Calculated properties

formula; symmetry; system; lab value; functional; result
GeSi7; P1, no. 1; phosphorus dopant on a silicon site (P_Si) (site 3 of 7), 1 in 28; -; PBEsol; "unit cell dimension a 3.848 angstrom; b lattice parameter 6.670 angstrom; c-axis lattice parameter 6.705 angstrom; mean dopant-site bond length (CN = 4) 2.333 angstrom; atomic volume change ΔΩ/Ω_0 -0.859 %"
β-silicon nitride; P63/m, no. 176; oxygen dopant on a nitrogen site (O_N) (site 2 of 2), 4.17% O; -; PBEsol; "unit cell dimension a 7.637 angstrom; c-axis lattice parameter 2.921 angstrom; mean dopant-site bond length (CN = 3) 1.805 angstrom; atomic volume change ΔΩ/Ω_0 0.559 %"
Al5InP2As4; Pmm2, no. 25; silicon dopant on a phosphorus site (Si_P) (next to 4 Al), 1 in 4; -; PBEsol; "unit cell dimension a 4.002 angstrom; b lattice parameter 4.042 angstrom; c-axis lattice parameter 17.12 angstrom; mean dopant-site bond length (CN = 4) 2.436 angstrom; atomic volume change ΔΩ/Ω_0 1.098 %"
zinc-blende AlAs; F-43m; Si substituting for As, 1 in 16; -; PBE; "unit cell dimension a 5.735 angstrom; mean dopant-site bond length (CN = 4) 2.440 angstrom; atomic volume change ΔΩ/Ω_0 0.090 %"
MnMgTe2; P-4m2, no. 115; -; -; PBE; "unit cell dimension a 4.528 angstrom; c-axis lattice parameter 6.371 angstrom"
beta-germanium nitride; P63/m, no. 176; -; "a = 8.038, c = 3.074 Å (powder); Ge3N4 (phase not stated): density 5.25 g/cm³ (300 K)"; PBEsol; "unit cell dimension a 8.094 angstrom; c-axis lattice parameter 3.098 angstrom; density ρ 5.176 g/cc; mean nearest-neighbour (NN) spacing 1.846 angstrom; separation of the closest pair of atoms 1.843 angstrom"
Ga5ScN6; R3; O substituting for N (site 3 of 4), 1 in 12; -; r2SCAN; "unit cell dimension a 5.657 angstrom; c-axis lattice parameter 15.66 angstrom; mean dopant-site bond length (CN = 4) 2.038 angstrom; atomic volume change ΔΩ/Ω_0 1.804 %"
Mg2SiO4; Fd-3m; -; a = 8.076 Å (γ (spinel), 300 K, X-ray diffraction); r2SCAN; unit cell dimension a 8.052 angstrom
WMoN2; P63/mmc; Ti substituting for W, 1 in 8; -; PBEsol; "unit cell dimension a 2.831 angstrom; c-axis lattice parameter 11.35 angstrom; mean dopant-site bond length (CN = 6) 2.123 angstrom; atomic volume change ΔΩ/Ω_0 -0.607 %"
rutile VO2; P42/mnm; -; a = 4.54 Å (rutile, X-ray diffraction), density 4.65 g/cm³ (C4 (rutile type)); PBEsol; "unit cell dimension a 4.538 angstrom; c-axis lattice parameter 2.805 angstrom; density ρ 4.768 g/cc; mean nearest-neighbour (NN) spacing 1.905 angstrom; separation of the closest pair of atoms 1.905 angstrom"
HgCdS2; R3m, no. 160; arsenic dopant on a sulfur site (As_S) (next to 1 Cd and 3 Hg), 1 in 14; -; r2SCAN; "unit cell dimension a 4.182 angstrom; c-axis lattice parameter 20.56 angstrom; mean dopant-site bond length (CN = 4) 2.562 angstrom; atomic volume change ΔΩ/Ω_0 0.595 %"
Cd4STe2Se; Pmm2; -; -; LDA; "unit cell dimension a 4.365 angstrom; b lattice parameter 8.738 angstrom; c-axis lattice parameter 6.129 angstrom"
PbSnSeTe; P4/nmm, no. 129; -; -; r2SCAN; "unit cell dimension a 4.434 angstrom; c-axis lattice parameter 12.59 angstrom; density ρ 7.142 g/cc; mean nearest-neighbour (NN) spacing 3.025 angstrom; separation of the closest pair of atoms 2.913 angstrom"
LaBiOSe2; P4/nmm; -; a = 4.157, c = 14.107 Å (powder); PBEsol; "unit cell dimension a 4.093 angstrom; c-axis lattice parameter 14.60 angstrom; density ρ 7.083 g/cc; mean nearest-neighbour (NN) spacing 2.594 angstrom; separation of the closest pair of atoms 2.376 angstrom"
AlTi2Hf2N3; P63/mmc, no. 194; arsenic dopant on a nitrogen site (As_N) (next to 6 Hf), 16.7% As; -; r2SCAN; "unit cell dimension a 3.155 angstrom; c-axis lattice parameter 24.87 angstrom; mean dopant-site bond length (CN = 6) 2.687 angstrom; atomic volume change ΔΩ/Ω_0 7.385 %"
Hg3Li; P63/mmc, no. 194; -; a = 6.25, c = 4.8 Å; LDA; "unit cell dimension a 6.151 angstrom; c-axis lattice parameter 4.717 angstrom"
Mo2W2S3Se5; P3m1, no. 156; -; -; PBE+D3(BJ); "unit cell dimension a 3.229 angstrom; c-axis lattice parameter 25.05 angstrom"
manganese phosphorus trisulfide; C2/m, no. 12; titanium dopant on a manganese site (Ti_Mn), 1 in 6; -; rev-vdW-DF2; "unit cell dimension a 5.980 angstrom; b lattice parameter 10.37 angstrom; c-axis lattice parameter 6.674 angstrom; mean dopant-site bond length (CN = 6) 2.524 angstrom; atomic volume change ΔΩ/Ω_0 -0.796 %"
Hf2ZrCN2; I4mm; -; -; r2SCAN; "unit cell dimension a 3.232 angstrom; c-axis lattice parameter 13.79 angstrom"
distrontium silicide; Pnma, no. 62; -; a = 8.13, b = 5.16, c = 9.54 Å (diffraction, on the paper's own axes); PBEsol; "unit cell dimension a 7.962 angstrom; b lattice parameter 5.087 angstrom; c-axis lattice parameter 9.475 angstrom; density ρ 3.519 g/cc; mean nearest-neighbour (NN) spacing 3.163 angstrom; separation of the closest pair of atoms 3.131 angstrom"
Ti2Zr2HfN5; C2/m, no. 12; -; -; PBEsol; "unit cell dimension a 10.38 angstrom; b lattice parameter 3.123 angstrom; c-axis lattice parameter 7.650 angstrom; lattice angle β of the conventional cell 119.5 deg"
Ga2Ca; P63/mmc, no. 194; -; a = 4.471, c = 7.392 Å (Guinier powder XRD); r2SCAN; "unit cell dimension a 4.443 angstrom; c-axis lattice parameter 7.366 angstrom; density ρ 4.735 g/cc; mean nearest-neighbour (NN) spacing 2.757 angstrom; separation of the closest pair of atoms 2.644 angstrom"
IrTiO4; Cmmm, no. 65; nitrogen dopant on an oxygen site (N_O) (next to 2 Ir and 1 Ti), 12.5% N; -; r2SCAN; "unit cell dimension a 6.457 angstrom; b lattice parameter 6.541 angstrom; c-axis lattice parameter 3.039 angstrom; mean dopant-site bond length (CN = 3) 1.971 angstrom; atomic volume change ΔΩ/Ω_0 0.915 %"
silver cobalt oxide; R-3m, no. 166; -; a = 2.873, c = 18.336 Å (3-layer polytype, powder); PBEsol; "unit cell dimension a 2.843 angstrom; c-axis lattice parameter 18.34 angstrom; density ρ 7.716 g/cc; mean nearest-neighbour (NN) spacing 1.948 angstrom; separation of the closest pair of atoms 1.895 angstrom"